Computed values

Compound, Space group, System, Theory, Remark, Result, measured
Cd2TeSO8, "P-4m2, no. 115", lattice fixed to that of Mg2TeSO8, HSE06+BSE, -, binding energy E_bind of the lowest momentum-direct exciton 2.631 eV; lowest optically allowed excitonic transition energy 3.557 eV; index of refraction n at a wavelength of 589 nm accounting for electron-hole attraction 1.561, -
TaRh, "P4/nmm, no. 129", -, vdW-DF3-opt1, -, ΔH_f -0.41 eV atom⁻¹, -
Heusler Ni2CuSn, -, at 4 GPa, r2SCAN, -, cell length a 5.872 Å; ρ_calc 9.831 g/cm^3; average nearest-neighbour interatomic distance 2.543 Å; avg. NN distance at the Ni site (8 neighbors) 2.543 Å, Ni2CuSn (Fm-3m) at ambient pressure: a = 5.932 Å (diffraction)
B2 TiNi, "Pm-3m, no. 221", -, PBEsol+DMFT, -, highest long-lived on-site d-electron moment in the paramagnetic (PM) phase 0.211 μ_B; maximum instantaneous local moment of a d shell 1.651 μ_B; quasiparticle mass enhancement 1.307, -
Mg2Ru3O8, "C2/m, no. 12", -, PBEsol, doubtful, V/N 10.7 Å^3/atom, -
Ir7RhNi2, P3m1, -1.5% uniaxial strain along [0001], PBEsol, -, calculated band gap E_g 0.00 eV, -
TaNbWMo, "P-43m, no. 215", -, HSE12s, doubtful: it includes the strain energy of another functional's geometry, relative energy vs. F-43m ordering -3.519 meV atom⁻¹, -
Ta3W4, "R3m, no. 160", -, EAM (force field), -, min. optical phonon freq. at Γ (imag. as negative) 109.5 1/cm, -
Hf2Zr3N4, "P-3m1, no. 164", -, TPSS, doubtful, N(E) within ~0.2 eV of E_F 0.451 states/eV per atom, -
V2Ti3Si4, "P2_1/c, no. 14", -, PBEsol, -, N(E) within ~0.4 eV of E_F 0.520 states/eV per atom, -
BaAl2SnO6, R-3, -, HLE16, -, electron effective mass 0.59 m_e, -
Ca3Ga4Si2, C2/m, -2% uniaxial strain along [100], PBEsol, -, V/N 21.1 Å^3/atom, -
CuCNS, "P6_3mc, no. 186", -, PBEsol+D3(BJ), -, electron effective mass 0.84 m_e, -
ThPb, "R-3m, no. 166", -, PBEsol+SOC, -, energy difference ΔE with respect to the P4/mmm phase 114.3 meV atom⁻¹, -
Ag4Hg5Al, "P4/mmm, no. 123", -, HSE06, doubtful: it includes the strain energy of another functional's geometry, ΔH_f 0.05 eV atom⁻¹, -
Pb2TiO4, "I4/mmm, no. 139", -, AM05, -, calculated band gap E_g 1.21 eV, -
Na2VS2F, "C2/m, no. 12", [010]–[100] shear strain: +2.25%, HISS, -, net magnetization 0.00 μ_B/atom, -
B7N5P2, I-4m2, -, PBEsol, -, V/N 7.3 Å^3/atom, -
In5PSb4, "I-4, no. 82", at 3 GPa, PET-OMAD-S (machine-learned potential), -, "stiffness matrix element C44 28.27 GPa; Poisson's ratio ν_H in the Hill approximation 0.345; longitudinal sound speed in the polycrystalline material 3.817 km/s; speed of sound (shear waves, polycrystal) 1.855 km/s; Θ_D (elastic) 198.4 K", -
In6AsN5, "P31m, no. 157", -, r2SCAN, -, ΔH_f -0.06 eV atom⁻¹, -
Fe7Ni, "Cmmm, no. 65", -, vdW-DF-C09, -, N(E) within ~0.2 eV of E_F 1.002 states/eV per atom; spin polarisation of the electronic states near the Fermi level 19.88 %; largest local spin magnetic moment μ_spin 2.332 μ_B, -
CaGe4O9, "C2, no. 5", "under biaxial strain of +1% in the (010) plane, other dimensions fixed", evGW0@r2SCAN, -, calculated band gap E_g 5.89 eV, -
Sc4Bi3Se, "Cmmm, no. 65", P2/m-ordered, r2SCAN, -, N(E) within ~0.4 eV of E_F 0.397 states/eV per atom; relative energy vs. Cmmm ordering 0.000 meV atom⁻¹, -
Cu7Cd, "Fm-3m, no. 225", lattice fixed to that of Cu7In, LDA, -, N(E) within ~0.2 eV of E_F 0.303 states/eV per atom, -